crystal	space group	system	experiment	method	remark	result
ordered Sc0.5In0.25Al0.25N	R-3m	-	-	mBJ	-	hole mass (harmonic mean over directions) 0.753 m_e
BaMg2Bi2	P-3m1	-1.5% biaxial strain in the (0001) plane	unstrained BaMg2Bi2 (P-3m1): volume 33.63 Å³/atom (diffraction)	GGA-PBE	-	volume 34.2 Å³/atom
WSe2	-	freestanding sheet	-	HSE06@PBE	-	ionization energy 5.24 eV
InCo4Ge	P-6m2	-	-	r²SCAN	-	net moment 1.00 μB/atom
Cd5S3Se2	I-4m2	-	-	GGA-PBEsol	-	mean electron mass 0.08 m_e
NiCo2Si6	P-3m1	-3.6% biaxial strain in the (0001) plane, other dimensions held	-	GFN1-xTB (tight binding)	-	energy relative to the unstrained cell 41.42 meV/atom; mean in-plane stress, positive in tension -14.55 GPa
AlFeBi2O6	R3	-	-	rSCAN	doubtful	hole mass (harmonic mean over directions) 2.017 m_e
AlGaScY2N5	Cm	+1.5% uniaxial strain along [100], other dimensions held	-	GGA-PBEsol	-	energy relative to the unstrained cell 2.473 meV/atom; uniaxial stress, positive in tension 4.791 GPa
Mg5Zn2O7	C2/m	+3% uniaxial strain along [010]	-	HSE06@PBE	-	calculated band gap 4.89 eV
NbYO4	P-4m2	-	-	SevenNet-0 (machine-learned potential)	-	lowest optical phonon at the zone centre (negative if imaginary) -139.9 cm⁻¹
Zr2TiO6	I4/mmm	-	-	GGA-PBEsol	-	density 5.847 g/cm³; mean distance to the nearest neighbour 2.146 Å; lattice constant a 3.521 Å; lattice constant c 14.95 Å; mean distance from the Ti site to its 8 nearest neighbours 2.123 Å
ordered Hf0.25Zr0.75N	C2/m	+1.6% uniaxial strain along [010]	-	SevenNet-0 (machine-learned potential)	-	energy relative to the unstrained cell 2.227 meV/atom; uniaxial stress, positive in tension 3.678 GPa
AgNi	R-3m	-	-	GGA-PBE	-	volume 14.3 Å³/atom
orthorhombic PtSi	-	+2% biaxial strain in the (001) plane, other dimensions held	-	PET-OMAD-S (machine-learned potential)	without LO-TO splitting	top optical phonon 398 cm-1
Cu2CoMnO4	I-4m2	+1% biaxial strain in the (001) plane	-	GGA-PBEsol	-	volume 9.4 Å³/atom
MoO3	Ama2	-	-	PBE+D3(BJ)	doubtful	lattice constant a 6.603 Å; lattice constant c 4.025 Å
alpha-Zr	P63/mmc	-1.2% biaxial strain in the (0001) plane	-	ADP (force field)	-	lowest optical phonon at the zone centre (negative if imaginary) 82.02 cm⁻¹
3R-MoS2	R3m	+1.5% biaxial strain in the (0001) plane	unstrained MoS2 (R3m): volume 17.61 Å³/atom (diffraction)	r2SCAN+rVV10	-	volume 18.4 Å³/atom
Ni5Au2	C2/m	-	-	GGA-PBEsol	-	net moment 0.40 μB/atom
ZrTi3Si4	Pm	-1% biaxial strain in the (001) plane	-	DFT-LDA	-	volume 14.8 Å³/atom
K2Na2Mn3O6	P-1	-	-	PBE+U	-	calculated gap between filled and empty bands at the mesh's k-points, which can be wider than the band gap (0 if under 0.1 eV) 0.37 eV
ordered Sn0.0625Ge0.1875Si0.75	Cm	-	-	PET-MAD-S 1.6 (machine-learned potential)	-	elastic Debye temperature 462.5 K
MoTiSe2Te2	-	freestanding sheet, on the lattice of WMoSe2Te2	-	r²SCAN	-	density of states within about 0.2 eV of the Fermi level 0.493 states/eV per atom
Bi2Te2Se	-	sheet	-	HSE	-	calculated band gap 1.70 eV
InS	P63/mmc	started as NiAs type	-	LDA (VWN)	doubtful: it includes the strain energy of another functional's geometry	energy relative to the P63/mmc structure 102.2 meV/atom
GaLiF4	R-3m	on the lattice of LiInF4	-	GGA-PBE	-	mean distance to the nearest neighbour 2.081 Å; mean distance from the Ga site to its 8 nearest neighbours 2.167 Å
GaInPAs	R3m	-	-	GGA-PBEsol	-	volume 24.1 Å³/atom
ordered Cd0.5Zn0.5S	P-4m2	on the lattice of CdZnSe2	-	Stillinger-Weber (force field)	-	elastic constant C44 41.37 GPa; Poisson's ratio (Hill average) 0.219; longitudinal speed of sound in a polycrystal 5.019 km/s; transverse speed of sound in a polycrystal 3.010 km/s; elastic Debye temperature 338.5 K
A-type Y2O3	P-3m1	-	Y2O3 (Ia-3): volume 14.90 Å³/atom (295 K, diffraction)	GGA-PBE	-	volume 13.8 Å³/atom
ZrHf2Lu	Pmm2	-	-	GGA-PBEsol	-	energy of formation 0.03 eV/atom
Mg6SeTe5	Cmmm	+2.4% biaxial strain in the (001) plane	-	GGA-PBEsol	without LO-TO splitting	top optical phonon 218 cm-1
A15 Mo3Ga	Pm-3n	-	-	GGA-PBEsol	-	density of states within about 0.2 eV of the Fermi level 0.448 states/eV per atom